| crystal | symmetry | case | functional | volume per atom [A^3/atom] | expt. |
|---|---|---|---|---|---|
| GaAlSb2 | R3m | - | PET-OMAD-S (machine-learned potential) | 28.8 | - |
| Ti2SnO6 | C2 | +2% biaxial strain in the (001) plane | r²SCAN | 18.4 | - |
| MgZnO2 | Pmn21 | +1.6% biaxial strain parallel to (001) | GGA-PBE | 12.5 | - |
| delafossite LaCuO2 | - | - | revPBE+D3(BJ)+U | 17.9 | volume = 18.10 Å³/atom (diffraction) |
| GaBNSb | R3m | at p = 12 GPa | PET-MAD-S 1.6 (machine-learned potential) | 13.8 | - |
| wurtzite AgI | - | - | DFT-LDA | 32.3 | volume = 34.03 Å³/atom (diffraction) |
| La2BiAlO6 | P-6m2 | - | r²SCAN | 15.8 | - |
| Cr2Fe2C | P4/mmm | uniaxially strained by -2% along [001] | MACE-MPA-0 (machine-learned potential) | 10.5 | - |
| Li2PdIn | F-43m | - | PET-OMAD-S (machine-learned potential) | 15.7 | - |
| VHfTaSe6 | P3m1 | - | PBE+D3(BJ) | 21.4 | - |
| β′-AgZn | Pm-3m | - | GGA-PBEsol | 15.1 | volume = 15.72 Å³/atom (diffraction) |
| rock-salt InSb | Fm-3m | - | PW91 | 29.1 | InSb (F-43m): volume = 33.98 Å³/atom (diffraction) |
| Mo3ReS8 | Pmm2 | - | rev-vdW-DF2 | 17.7 | - |
| hexagonal Ge2Sb2Te5 | P-3m1 | - | rVV10 | 31.6 | - |
| AuPbO2 | P63/mmc | uniaxially strained by +0.8% along [0001] | GGA-PBEsol | 18.2 | - |
| In2BAsSb2 | P3m1 | - | r2SCAN+D3(BJ) | 26.6 | - |